First-principles data

[DFT-PBEsol] Co2Al2PbSi [Imma], on the lattice of Co2Al2SiGe (remark: without LO-TO splitting): maximum zone-center phonon frequency (no LO-TO splitting) = 475 cm^-1
[DFT-PBEsol] La3P2Se [Immm] (remark: without LO-TO splitting): maximum zone-center phonon frequency (no LO-TO splitting) = 255 cm^-1
[DFT-r2SCAN] K2AgIrCl6 [P-3m1] (remark: without LO-TO splitting): maximum zone-center phonon frequency (no LO-TO splitting) = 318 cm^-1
[DFT-PBEsol] BaLi2AgZn [I4mm] (remark: without LO-TO splitting): maximum zone-center phonon frequency (no LO-TO splitting) = 298 cm^-1
[DFT-r2SCAN] Mg8Cu2AlZn [P422], -0.5% uniaxial strain along [001] (remark: without LO-TO splitting): maximum zone-center phonon frequency (no LO-TO splitting) = 310 cm^-1
[MACE-MPA-0 (machine-learned potential)] TaAsO5 [P4/nmm] (remark: without LO-TO splitting): maximum zone-center phonon frequency (no LO-TO splitting) = 974 cm^-1
[PET-MAD-S 1.6 (machine-learned potential)] ZrHfSn [P4/nmm] (remark: without LO-TO splitting): maximum zone-center phonon frequency (no LO-TO splitting) = 187 cm^-1
[PET-OMat-S (machine-learned potential)] MoSi2-type Au2Al [I4/mmm], +1.6% uniaxial strain along [110] (remark: without LO-TO splitting): maximum zone-center phonon frequency (no LO-TO splitting) = 199 cm^-1
[DFT-r2SCAN] Be3Zn2Se2Te3 [R3m] (remark: without LO-TO splitting): maximum zone-center phonon frequency (no LO-TO splitting) = 523 cm^-1
[DFT-PBEsol] Sc2Au3In2 [R-3m] (remark: without LO-TO splitting): maximum zone-center phonon frequency (no LO-TO splitting) = 223 cm^-1
[DFT-r2SCAN] VPtGa [F-43m] (remark: without LO-TO splitting): maximum zone-center phonon frequency (no LO-TO splitting) = 229 cm^-1
[MACE-MPA-0 (machine-learned potential)] Ni2Cu2Sn [I4mm] (remark: without LO-TO splitting): maximum zone-center phonon frequency (no LO-TO splitting) = 210 cm^-1
[DFT-HSE06] Sc2AlN3 [I4/mmm], at 3 GPa (remark: without LO-TO splitting): maximum zone-center phonon frequency (no LO-TO splitting) = 759 cm^-1
[GFN1-xTB (tight binding)] SC16 GaAs, +2% uniaxial strain along [001] (remark: without LO-TO splitting): maximum zone-center phonon frequency (no LO-TO splitting) = 228 cm^-1; vs lab value: unstrained GaAs (F-43m): highest zone-centre phonon 269.1 cm⁻¹ (polycrystal, 295 K, micro-Raman)
[PET-OMat-S (machine-learned potential)] Cu2ZnSnSeTe3 [Cm], +1% biaxial strain in the (001) plane (remark: without LO-TO splitting): maximum zone-center phonon frequency (no LO-TO splitting) = 190 cm^-1
[DFT-HSE06] Co2Zn2Ge [P-3m1] (remark: without LO-TO splitting): maximum zone-center phonon frequency (no LO-TO splitting) = 289 cm^-1